Task: estimate the PBEsol result for Pt2NiPdGe2Si2 in Pm (2 + 2 superlattice).
Answer: volume 14.7 Å³/atom

Task: estimate the PBEsol result for Zr2Sn2S4SeTe3 in Pm (2 + 2 superlattice).
Answer: volume 26.7 Å³/atom

Q: What does r²SCAN+D4 give for CdHgSSe in R3m?
A: The volume is 27.2 Å³/atom.

Task: estimate the MACE-MPA-0 (machine-learned potential) result for Mg2AuAgCd2 in P-6m2, hexagonal.
Answer: volume 20.0 Å³/atom

Task: estimate the GFN1-xTB (tight binding) result for In2AlGaP4 in Pc (2 + 2 superlattice).
Answer: volume 23.9 Å³/atom

Q: What does LDA give for Sr2TiSnO6 in P4/mmm, tetragonal?
A: The volume is 12.4 Å³/atom.

Task: estimate the r2SCAN result for Re6GaIr in P4/nmm, tetragonal (m/n superlattice, m = 2, n = 2).
Answer: volume 14.7 Å³/atom

Q: What does GFN1-xTB (tight binding) give for InGaAl2P4 in P-4m2, tetragonal (m/n superlattice, m = 1, n = 1)?
A: The volume is 22.7 Å³/atom.

Task: estimate the vdW-DF result for CsCl-type LiAg in Pm-3m.
Answer: volume 16.7 Å³/atom
Experiment gives it a volume of 15.90 Å³/atom (diffraction).

Q: What does MACE-MPA-0 (machine-learned potential) give for LuZr in P-3m1, trigonal (m/n superlattice, m = 4, n = 4)?
A: The volume is 25.9 Å³/atom.

Q: What does PET-MAD-S 1.6+D3(BJ) (machine-learned potential) give for Mg2ZnCdTe4 in P-4m2, tetragonal (m/n superlattice, m = 1, n = 1)?
A: The volume is 32.0 Å³/atom.

Task: estimate the EAM (force field) result for Fe2CoAu in Pmmm (remark: doubtful: it relaxed to a cell whose proportions differ from the given one's by over 8%).
Answer: volume 12.8 Å³/atom

Task: estimate the PBEsol result for EuSrAu2As2 in P-3m1, trigonal.
Answer: volume 23.3 Å³/atom

Q: What does PBE give for PtPdSi2 in Pmc21, orthorhombic?
A: The volume is 15.2 Å³/atom.

Task: estimate the r2SCAN result for cubic inverse perovskite Sr3GeO.
Answer: volume 25.7 Å³/atom
As measured, Sr3GeO (Pnma) has a volume of 25.73 Å³/atom (diffraction).

Task: estimate the AM05 result for Cd2MgZnAs2I2 in Pm, monoclinic (m/n superlattice, m = 2, n = 2).
Answer: volume 32.9 Å³/atom

Q: What does PET-OMAD-S (machine-learned potential) give for La2Bi in I4/mmm?
A: The volume is 33.1 Å³/atom.

Task: estimate the PET-OMAD-S (machine-learned potential) result for Ti6AlInC2 in Pmma, orthorhombic (m/n superlattice, m = 2, n = 2).
Answer: volume 14.5 Å³/atom

Q: What does PBEsol give for HZO in Pc, monoclinic (m/n superlattice, m = 1, n = 1)?
A: The volume is 11.1 Å³/atom.

Q: What does PBEsol give for ZnHgS2 in P3m1, trigonal?
A: The volume is 22.2 Å³/atom.

Task: estimate the PBEsol result for Ti2TaNbCu2Ru2 in Pmmm (1 + 1 superlattice).
Answer: volume 14.6 Å³/atom

Q: What does optB88-vdW give for Sc2NbVSi4 in Pm, monoclinic (m/n superlattice, m = 1, n = 1)?
A: The volume is 16.3 Å³/atom.

Task: estimate the r2SCAN result for CuAu-ordered AlGaN2 (m/n superlattice, m = 1, n = 1).
Answer: volume 10.9 Å³/atom

Q: What does PBE give for TaTiNb2C2 in P3m1, trigonal (m/n superlattice, m = 2, n = 2)?
A: The volume is 13.8 Å³/atom.

Q: What does PBE give for AlGaPSb in Pm, monoclinic (m/n superlattice, m = 2, n = 2)?
A: The volume is 25.3 Å³/atom.

Task: estimate the PW91 result for Pt in Fm-3m.
Answer: volume 15.7 Å³/atom
Experiment gives it a volume of 15.08 Å³/atom (diffraction).

Q: What does MACE-MPA-0 (machine-learned potential) give for AgNbO3 in R-3c?
A: The volume is 12.6 Å³/atom.
Measurements on AgNbO3 (Pbcm) find a volume of 12.15 Å³/atom (292 K, diffraction).

Q: What does r2SCAN give for CdMg3Se4 in Cm, monoclinic?
A: The volume is 26.9 Å³/atom.

Task: estimate the PBE+D3(BJ) result for HfSSe in P63mc, hexagonal.
Answer: volume 22.7 Å³/atom

Task: estimate the SevenNet-0 (machine-learned potential) result for InB2P2As in I-4m2, tetragonal.
Answer: volume 16.2 Å³/atom

Task: estimate the MACE-MPA-0 (machine-learned potential) result for Ca4AsPO in P4/mmm, tetragonal (m/n superlattice, m = 2, n = 2).
Answer: volume 22.8 Å³/atom

Q: What does PET-OMAD-S (machine-learned potential) give for Pd2SiGe in Pmc21, orthorhombic (m/n superlattice, m = 1, n = 1)?
A: The volume is 15.2 Å³/atom.